Within GGA-PBEsol, Ag$_2$InGaSe$_4$ (I$\bar{4}$, No. 82) is found to have a theoretical smallest direct gap of 1.467 eV. In experiments on AgGa0.5In0.5Se2 (alloy, I-42d), the band gap is 1.4 eV (optical transmission edge).

MgPb$_2$ZnTe$_4$ (P3m1, No. 156) was studied in GGA-PBEsol, where its heat of formation equals -0.32 eV atom⁻¹.